Simulation summary

MgZn4O5 [I-4m2] / MACE-MPA-0 (machine-learned potential) / energy of formation -1.8 eV per atom
ZnIn2Se4 [I-4] / PET-OMAD-S (machine-learned potential) / volume 26 Å³ per atom [experiment: volume 26.60 Å³/atom (diffraction)]